{"compound": "cubic Fe3As", "space_group": "Pm-3n, #223", "method": "GGA-PBEsol", "lattice constant a [Å]": 4.535, "density [g/cm³]": 8.636, "mean distance to the nearest neighbour [Å]": 2.334}
{"compound": "tetragonal Ba2HfTaO6", "space_group": "P4/mmm, #123", "system": "-2% (110) biaxial strain", "method": "r²SCAN", "lattice constant a [Å]": 5.821, "lattice constant c [Å]": 4.047, "density [g/cm³]": 8.846, "mean distance to the nearest neighbour [Å]": 2.190, "shortest distance from O to its first shell of neighbours [Å]": 1.992, "longest distance from O to its first shell of neighbours [Å]": 2.117}
{"compound": "rhombohedral Ag3AsS3Te", "space_group": "R3m, #160", "method": "GGA-PBEsol", "lattice constant a [Å]": 9.293, "lattice constant c [Å]": 10.30, "density [g/cm³]": 4.025, "mean distance to the nearest neighbour [Å]": 2.387}
{"compound": "orthorhombic C2H4S2", "space_group": "Pna2_1, #33", "method": "HSE06+D3", "remark": "doubtful: two programs disagree under rVV10", "lattice constant a [Å]": 12.65, "lattice constant b [Å]": 4.155}
{"compound": "monoclinic Pb5HgSe6", "space_group": "C2/m, #12", "system": "+1.5% (001) biaxial strain", "method": "HSE", "lattice constant a [Å]": 7.604, "lattice constant b [Å]": 13.06, "lattice constant c [Å]": 7.441, "density [g/cm³]": 8.206, "mean distance to the nearest neighbour [Å]": 2.964, "shortest distance from Pb to its first shell of neighbours [Å]": 2.989}
{"compound": "orthorhombic GaAl4AsSb4", "space_group": "Imm2, #44", "system": "P = 1 GPa", "method": "r²SCAN", "lattice constant a [Å]": 4.281, "lattice constant b [Å]": 21.39, "lattice constant c [Å]": 6.028, "density [g/cm³]": 4.449, "mean distance to the nearest neighbour [Å]": 2.576, "shortest distance from Al to its first shell of neighbours [Å]": 2.459}
{"compound": "tetragonal Zr3Ru2Fe", "space_group": "P4/mmm, #123", "system": "P = 12 GPa", "method": "GGA-PBEsol", "lattice constant a [Å]": 3.144, "lattice constant c [Å]": 9.402, "density [g/cm³]": 9.499, "mean distance to the nearest neighbour [Å]": 2.710, "mean distance from the Zr site to its first shell of neighbours [Å]": 2.857}
{"compound": "rhombohedral BaSrZr2O6", "space_group": "R3m, #160", "system": "P = 20 GPa", "method": "GGA-PBEsol", "lattice constant a [Å]": 5.688, "lattice constant c [Å]": 13.93, "density [g/cm³]": 6.425, "change in volume [%]": -9.560}
{"compound": "tetragonal neptunium (Np)", "space_group": "P4/nmm, #129", "system": "+3.6% (001) biaxial strain", "method": "r²SCAN", "lattice constant a [Å]": 4.735, "lattice constant c [Å]": 3.341, "density [g/cm³]": 21.02, "mean distance to the nearest neighbour [Å]": 2.575, "shortest distance from Np to its first shell of neighbours [Å]": 2.575, "longest distance from Np to its first shell of neighbours [Å]": 2.575, "measured": "unstrained Np (β (Ad), P4/nmm): a = 4.9, c = 3.39 Å (form stable at 278-540 C); unstrained Np (β, tetragonal, P4/nmm): density 19.4 g/cm³ (high-temperature phase)"}
{"compound": "C6H11NSe5", "space_group": "P1", "system": "at 6 GPa", "method": "HSE06+D3", "lattice constant a [Å]": 5.951, "lattice constant b [Å]": 6.479, "lattice constant c [Å]": 6.769, "density [g/cm³]": 3.458, "mean distance to the nearest neighbour [Å]": 1.265, "shortest distance from H to its first shell of neighbours [Å]": 1.039}
{"compound": "Ge2TeS3", "space_group": "C2", "method": "HSE", "lattice constant a [Å]": 10.76, "lattice constant b [Å]": 5.787, "lattice constant c [Å]": 6.161, "density [g/cm³]": 3.689, "mean distance to the nearest neighbour [Å]": 2.287, "β of the conventional cell [°]": 120.0}
{"compound": "monoclinic VReSe3Te", "space_group": "Pm, #6", "system": "-2% (001) biaxial strain", "method": "r2SCAN+D3(BJ)", "lattice constant a [Å]": 5.858, "lattice constant b [Å]": 3.218, "lattice constant c [Å]": 6.705, "density [g/cm³]": 7.905, "mean distance to the nearest neighbour [Å]": 2.501, "shortest distance from Se to its first shell of neighbours [Å]": 2.427}
{"compound": "trigonal Rb2AlF6", "space_group": "P-3m1, #164", "system": "P = 15 GPa", "method": "GGA-PBEsol", "lattice constant a [Å]": 5.458, "lattice constant c [Å]": 4.147, "density [g/cm³]": 4.841, "mean distance to the nearest neighbour [Å]": 1.966, "mean distance from the Rb site to its 12 nearest neighbours [Å]": 2.699}
{"compound": "hexagonal WRh3", "space_group": "P6_3/mmc, #194", "method": "r²SCAN", "lattice constant a [Å]": 5.465, "lattice constant c [Å]": 4.342, "density [g/cm³]": 14.57, "mean distance to the nearest neighbour [Å]": 2.682, "shortest distance from W to another atom [Å]": 2.682, "measured": "a = 5.453, c = 4.35 Å (diffraction)"}
{"compound": "B2 TiRu", "space_group": "Pm-3m, #221", "system": "[111] axis strained uniaxially by -1%", "method": "r²SCAN", "lattice constant a [Å]": 3.066, "density [g/cm³]": 8.580, "mean distance to the nearest neighbour [Å]": 2.632, "shortest distance from Ru to its first shell of neighbours [Å]": 2.632, "longest distance from Ru to its first shell of neighbours [Å]": 2.663, "mean transverse strain [%]": 0.334, "measured": "unstrained TiRu (Pm-3m): a = 3.06 Å"}
{"compound": "orthorhombic V2FeIr3", "space_group": "Cmmm, #65", "method": "r²SCAN", "remark": "doubtful", "lattice constant a [Å]": 3.859, "lattice constant b [Å]": 11.62, "lattice constant c [Å]": 3.614, "density [g/cm³]": 15.05, "mean distance to the nearest neighbour [Å]": 2.632}
{"compound": "orthorhombic Cd4MgZnSe4Te2", "space_group": "Pmm2, #25", "system": "P = 3 GPa", "method": "HSE", "lattice constant a [Å]": 4.286, "lattice constant b [Å]": 4.306, "lattice constant c [Å]": 18.21, "density [g/cm³]": 5.488, "mean distance to the nearest neighbour [Å]": 2.590, "mean distance from the Zn site to its 4 nearest neighbours [Å]": 2.547}
{"compound": "γ-calcium orthosilicate", "method": "r²SCAN", "lattice constant a [Å]": 11.23, "lattice constant b [Å]": 6.764, "lattice constant c [Å]": 5.087, "density [g/cm³]": 2.959, "mean distance to the nearest neighbour [Å]": 1.831, "measured": "a = 11.214, b = 6.758, c = 5.076 Å (gamma orthorhombic, powder, Pnma setting, X-ray diffraction, on the paper's own axes), density 2.969 g/cm³ (olivine, from X-ray cell)"}
{"compound": "hexagonal vanadium(IV) telluride (VTe2)", "space_group": "P-6m2, #187", "system": "spin-polarized, FM", "method": "r2SCAN+rVV10", "lattice constant a [Å]": 3.609, "lattice constant c [Å]": 21.64, "density [g/cm³]": 6.249, "mean distance to the nearest neighbour [Å]": 2.712}
{"compound": "tetragonal Ti2NbMn3", "space_group": "P4/mmm, #123", "method": "r²SCAN", "lattice constant a [Å]": 2.998, "lattice constant c [Å]": 8.962, "density [g/cm³]": 7.285, "mean distance to the nearest neighbour [Å]": 2.588, "shortest distance from Nb to its first shell of neighbours [Å]": 2.600, "longest distance from Nb to its first shell of neighbours [Å]": 2.600}
{"compound": "cubic Ge7C", "space_group": "P-43m, #215", "system": "+1.6% (111) biaxial strain", "method": "r²SCAN", "lattice constant a [Å]": 5.455, "density [g/cm³]": 5.325, "mean distance to the nearest neighbour [Å]": 2.244, "shortest distance from Ge to its first shell of neighbours [Å]": 2.116, "longest distance from Ge to its first shell of neighbours [Å]": 2.455, "strain normal to the (111) plane [%]": -0.624}
{"compound": "cubic CsFeO2", "method": "r²SCAN", "remark": "not the ground state", "lattice constant a [Å]": 8.602, "density [g/cm³]": 4.607, "mean distance to the nearest neighbour [Å]": 2.288}
{"compound": "orthorhombic Ti6Co5Ir", "space_group": "Immm, #71", "system": "[010] axis strained uniaxially by +2%", "method": "GGA-PBEsol", "lattice constant a [Å]": 4.173, "lattice constant b [Å]": 6.054, "lattice constant c [Å]": 12.50, "density [g/cm³]": 8.142, "mean distance to the nearest neighbour [Å]": 2.550, "shortest distance from Ir to its first shell of neighbours [Å]": 2.607}
{"compound": "orthorhombic perovskite calcium zirconium trioxide", "system": "P = 12 GPa", "method": "HSE", "lattice constant a [Å]": 5.662, "lattice constant b [Å]": 7.831, "lattice constant c [Å]": 5.453, "density [g/cm³]": 4.926, "mean distance to the nearest neighbour [Å]": 2.102, "shortest distance from O to its first shell of neighbours [Å]": 2.060, "measured": "CaZrO3 (Pnma): a = 5.761, b = 8.021, c = 5.594 Å (on the paper's own axes); CaZrO3 (perovskite type, Pnma) at ambient pressure: density 4.621 g/cm³ (X-ray cell volume)"}
{"compound": "orthorhombic Pt2B", "space_group": "Pnnm, #58", "system": "P = 4 GPa", "method": "r²SCAN", "lattice constant a [Å]": 4.235, "lattice constant b [Å]": 5.601, "lattice constant c [Å]": 3.269, "density [g/cm³]": 17.18, "mean distance to the nearest neighbour [Å]": 2.149, "shortest distance from Pt to its first shell of neighbours [Å]": 2.149}
{"compound": "orthorhombic TiTaCu5Pt", "space_group": "Pmm2, #25", "system": "-3.6% (001) biaxial strain", "method": "r²SCAN", "lattice constant a [Å]": 2.578, "lattice constant b [Å]": 4.238, "lattice constant c [Å]": 9.637, "density [g/cm³]": 11.70, "mean distance to the nearest neighbour [Å]": 2.567, "shortest distance from Ta to its first shell of neighbours [Å]": 2.578}
{"compound": "Pt4MgGa5", "space_group": "Cm", "system": "+2% uniaxial strain along [001]", "method": "r²SCAN", "lattice constant a [Å]": 13.00, "lattice constant b [Å]": 4.200, "lattice constant c [Å]": 7.463, "density [g/cm³]": 11.52, "mean distance to the nearest neighbour [Å]": 2.550, "shortest distance from Pt to its first shell of neighbours [Å]": 2.494}
{"compound": "Ca2MgSi2O7", "space_group": "P-421m", "method": "r²SCAN", "lattice constant a [Å]": 7.828, "lattice constant c [Å]": 4.989, "density [g/cm³]": 2.961, "mean distance to the nearest neighbour [Å]": 1.775, "measured": "a = 7.837, c = 5.011 Å (akermanite, powder, XRD Rietveld refinement), density 2.95 g/cm³ (akermanite, given as relative density)"}
{"compound": "tetragonal Fe7Pt2Co5", "space_group": "P4/mmm, #123", "method": "GGA-PBEsol", "lattice constant a [Å]": 2.727, "lattice constant c [Å]": 21.95, "density [g/cm³]": 10.94, "mean distance to the nearest neighbour [Å]": 2.449, "shortest distance from Pt to its first shell of neighbours [Å]": 2.658, "longest distance from Pt to its first shell of neighbours [Å]": 2.727}
{"compound": "rhombohedral Ge2Bi2S2Te3", "space_group": "R3m, #160", "method": "r2SCAN+rVV10", "lattice constant a [Å]": 4.130, "lattice constant c [Å]": 51.75, "density [g/cm³]": 6.583, "mean distance to the nearest neighbour [Å]": 2.829, "shortest distance from S to its first shell of neighbours [Å]": 2.568, "longest distance from S to its first shell of neighbours [Å]": 2.725}
{"compound": "monoclinic C3IN", "space_group": "P2_1/m, #11", "system": "P = 3 GPa", "method": "HSE06+D3", "lattice constant a [Å]": 5.132, "lattice constant b [Å]": 6.012, "lattice constant c [Å]": 5.917, "density [g/cm³]": 3.256, "mean distance to the nearest neighbour [Å]": 1.340, "mean distance from the I site to its first shell of neighbours [Å]": 1.961}
{"compound": "orthorhombic SrPb4Se4S", "space_group": "Immm, #71", "system": "-3% (100) biaxial strain", "method": "HSE", "lattice constant a [Å]": 4.451, "lattice constant b [Å]": 5.955, "lattice constant c [Å]": 21.12, "density [g/cm³]": 7.500, "mean distance to the nearest neighbour [Å]": 2.979, "shortest distance from Se to its first shell of neighbours [Å]": 2.979}